{"compound": "Cr2CoGaO6", "space_group": "R3", "system": "Ni substituting for Co, 25% Ni", "method": "HSE03", "calculated widest DOS gap near the Fermi level E_F [eV]": 2.291, "calculated HOMO-LUMO gap [eV]": 0.227, "net spin magnetisation per cell [μB]": 25, "largest local spin magnetic moment μ_spin [μB]": 2.881}
{"compound": "CsF2", "system": "slab model of the (001) surface, ~11 Å thick, outermost F replaced by Cl", "method": "hybrid DFT (HSE06)", "remark": "doubtful: the average over energy may be far from the value at the Fermi level itself, and can even change the other way", "DOS near E_F (about ±0.2 eV) [states/eV per atom]": 1.449}
{"compound": "tetragonal SrHfO3", "space_group": "I4/mcm", "system": "Ti substituting for Hf, 1 in 6", "observed": "undoped SrHfO3 (cubic perovskite, Pm-3m): band gap 6.1 eV", "method": "GW (G0W0 from r²SCAN)", "calculated widest DOS gap near the Fermi level E_F [eV]": 4.824, "calculated HOMO-LUMO gap [eV]": 4.824}
{"compound": "In6GaBi2", "space_group": "C2/m, #12", "method": "HISS", "DOS near E_F (about ±0.2 eV) [states/eV per atom]": 0.352}
{"compound": "TiSnS3Se", "space_group": "Pm, #6", "system": "isolated sheet, 2-layer slab", "method": "rVV10", "remark": "doubtful", "E_vac − E_VBM [eV]": 6.2}
{"compound": "NaLiPo2Se2S2", "space_group": "F222", "method": "DFT-PBEsol", "c-axis lattice parameter [Å]": 11.46, "theoretical density [g/cm^3]": 5.762, "avg. NN distance r_NN [Å]": 2.814, "mean separation ⟨d⟩ between sodium and its 6 closest neighbors [Å]": 2.909, "mean separation ⟨d⟩ between lithium and its 6 closest neighbors [Å]": 2.926}
{"compound": "marcasite-type ruthenium dinitride", "method": "N12", "DOS near E_F (about ±0.4 eV) [states/eV per atom]": 0.508}
{"compound": "Hf3Te2", "space_group": "I4/mmm", "system": "K substituting for Hf (13-fold site), 1 in 15", "method": "MACE-MPA-0 (machine-learned potential)", "remark": "doubtful: it includes the strain energy of another functional's geometry", "substitution energy E_sub [eV]": 2.6}
{"compound": "LaBS3", "space_group": "P21/m, #11", "method": "SevenNet-0 (machine-learned potential)", "lowest zone-centre optic mode frequency (negative when imaginary) [cm^-1]": 54.78}
{"compound": "HCrO2", "space_group": "Cc, #9", "system": "neutral hydrogen interstitial, supercell size: 32 atoms, reference: pure elements", "method": "DFT-PBEsol", "remark": "doubtful: it relaxed to a cell whose proportions differ from the given one's by over 8%", "ΔE_f [eV]": 1.9}
{"compound": "RbCu2VS4", "space_group": "Ama2", "system": "O substituting for S (next to 2 Cu and 1 V), 1 in 16", "observed": "undoped RbCu2VS4 (Ama2): band gap 1.45 eV (optical measurement)", "method": "hybrid DFT (HSE06)", "calculated widest DOS gap near the Fermi level E_F [eV]": 2.208, "calculated HOMO-LUMO gap [eV]": 2.208}
{"compound": "MgYCu2", "space_group": "Fm-3m, #225", "method": "MGGAC", "DOS near E_F (about ±0.2 eV) [states/eV per atom]": 0.746, "Fermi-surface average of v_F [10⁵ m/s]": 4.709}
{"compound": "V5Ge", "space_group": "Cmmm, #65", "system": "(100) surface, slab thickness = 8.2 Å", "method": "DFT (r2SCAN)", "DOS near E_F (about ±0.2 eV) [states/eV per atom]": 0.933}
{"compound": "ScNi5", "space_group": "P6/mmm, #191", "method": "DFT (LDA)", "DOS near E_F (about ±0.4 eV) [states/eV per atom]": 1.131, "largest local spin magnetic moment μ_spin [μB]": 0.001}
{"compound": "CoAl3", "space_group": "P-3m1", "system": "neutral Co vacancy, 36-atom cell", "method": "rMS-RPBEl", "DOS near E_F (about ±0.4 eV) [states/eV per atom]": 0.501, "spin polarization near E_F [%]": -16.75, "net spin magnetisation per cell [μB]": 5.459, "largest local spin magnetic moment μ_spin [μB]": 0.848}
{"compound": "Ag3In2Sn2", "space_group": "C2/m, #12", "method": "PET-MAD-S 1.6 (machine-learned potential)", "B_0 [GPa]": 57}